1. Ag2Ga2Se3Te (P3m1): PBE+D3(BJ) formation enthalpy -0.05 eV/atom
2. MgSc6HfO12 (C2), (001) biaxial strain, ε = -1%: DFT (PBE) atomic volume 14.1 Å^3/atom
3. cubic BaBiO3 (Fm-3m): revTPSS atomic volume 16.9 Å^3/atom [experiment: volume 16.90 Å³/atom (diffraction)]
4. ScGaAlN3 (Cc): SevenNet-0+D3(BJ) (machine-learned potential) incompressibility 175 GPa
5. WMo3S4Te4 (Pm): rev-vdW-DF2 unit-cell edge length a 5.763 Å, cell length b 3.345 Å, lattice parameter c 13.57 Å, calculated density 7.047 g/cm^3, average nearest-neighbor distance 2.520 Å, interaxial angle β in the conventional cell 90.07 degrees
6. CuCoNi2Al4 (Pmmm), uniaxial [010] strain of -1%: DFT (PBE) calculated band gap 0.00 eV
7. monoclinic NaOH (P21/m): CHGNet 0.3.0 (machine-learned potential) (remark: doubtful) atomic volume 11.3 Å^3/atom [experiment: volume 10.98 Å³/atom (diffraction)]
8. In2Ga2Se3Te (Fmm2): DFT (PBEsol) unit-cell edge length a 6.373 Å, cell length b 11.41 Å, lattice parameter c 11.26 Å, calculated density 5.954 g/cm^3, average nearest-neighbor distance 2.659 Å, minimum first-shell distance around Te 2.638 Å
9. Sr3MnFeO6 (R-3c): PBE+U magnetic moment 0.64 μ_B/atom
10. RbScNiN2 (P-4m2): MACE-MPA-0 (machine-learned potential) lowest q = 0 optical phonon frequency ν_opt (minus sign if imaginary) 60.26 cm^-1
11. RhCo11 (Pmm2): DFT (PBEsol) longest Rh bond length in the first coordination shell 2.524 Å
12. cristobalite-type BPO4, uniaxial [100] strain of +1%: DFT (r2SCAN) (remark: doubtful) minimum first-shell distance around P 1.527 Å, longest P bond length in the first coordination shell 1.528 Å
13. KNaMg2As2 (P4mm), +1.5% biaxial strain in the (100) plane: DFT (PBEsol) effective mass of electrons 0.12 mₑ
14. SnSiGe2O8 (P2/m), under +1.12% shear between [001] and [010]: PBEsol+D3(BJ) (remark: doubtful: the differences between the cells may be largely numerical noise or rounding) effective mass of electrons 0.24 mₑ
15. HfTi2Ni2Si3 (Pm): rSCAN N(E) within ~0.2 eV of EF 0.907 states/eV per atom
16. CdS (Fm-3m), cell parameters taken from CdSe: PBE+D3 calculated minimum vertical band gap 1.037 eV [experiment: unstrained CdS (greenockite, P63mc): band gap 2.4 eV]
17. Cd2ZnS2Se (Imm2), -3.6% strain along the [010] axis, no transverse cell relaxation: DFT (PBEsol) (remark: doubtful) ⟨ε∞⟩ 6.739, mean long-wavelength refractive index 2.596
18. ZnSiO3 (Ibam), (001) biaxial strain, ε = -2.25%: PET-OMAD-S (machine-learned potential) atomic volume 13.3 Å^3/atom [experiment: unstrained ZnSiO3 (C2/c): volume 11.05 Å³/atom (diffraction)]
19. Zn8S7Se (P3m1), +1.5% biaxial strain in the (0001) plane, other dimensions held: DFT (PBE) average nearest-neighbor distance 2.377 Å, minimum first-shell distance around Zn 2.363 Å, longest Zn bond length in the first coordination shell 2.491 Å
20. D022-TiGa3, (100) biaxial strain, ε = -0.8%: DFT (PBEsol) atomic volume 15.0 Å^3/atom [experiment: unstrained TiGa3 (I4/mmm): volume 15.75 Å³/atom (diffraction)]
21. ordered Sc0.5In0.5N (Pna21): DFT (PBE) effective mass of electrons 0.50 mₑ
22. Pt2PdNiSi4 (Pm), under +2.4% shear between [100] and [010]: PET-OMat-S (machine-learned potential) elastic strain energy 1.549 meV/atom, shear component of the stress tensor 1.441 GPa
23. CoRu (P63/mmc): WC N(E) within ~0.2 eV of EF 1.404 states/eV per atom, spin polarisation in the vicinity of the Fermi level -14.76 %, largest on-site spin moment 1.239 μ_B
24. AlGa5Se6, two-dimensional (2D) nanosheet, biaxial strain ε∥ = -0.75%: DFT (r2SCAN) (remark: doubtful) E_vac − E_CBM 3.50 eV
25. ordered W0.5Mo0.5Se2 (P-6m2), (0001) biaxial strain, ε = -1%: HSE06@PBE calculated minimum vertical band gap 1.907 eV [experiment: unstrained W0.5Mo0.5Se2 (alloy, P63/mmc): smallest direct gap 1.6 eV (80 K, reflectance)]
26. ordered MoS1.75Se0.25 (Cm): DFT (PBE) (remark: doubtful) effective mass of electrons 0.57 mₑ
27. In3NPAs (P3m1), (0001) biaxial strain, ε = +3%: PET-OMAD-S (machine-learned potential) atomic volume 23.7 Å^3/atom
28. NaZn2Ta3O10 (P4/mmm): SevenNet-l3i5+D3(BJ) (machine-learned potential) formation enthalpy -2.11 eV/atom
29. Sr2PdO3 (Immm), (100) biaxial strain, ε = -1.5%: HSE06@PBE calculated band gap 2.00 eV
30. SrCaHf2O6 (P4/mmm): DFT (LDA) calculated minimum vertical band gap 3.576 eV
31. LiInTe2 (R-3m): DFT (PBEsol) calculated density 5.961 g/cm^3, average nearest-neighbor distance 2.971 Å, unit-cell edge length a 4.179 Å, lattice parameter c 20.83 Å, mean distance d_avg of the 6 nearest atoms from the Li site 2.974 Å [experiment: LiInTe2 (tetragonal, I-42d): density 4.87 g/cm³]
32. VInAs (C2): DFT (r2SCAN) (remark: doubtful: it includes the strain energy of another functional's geometry) formation enthalpy -0.01 eV/atom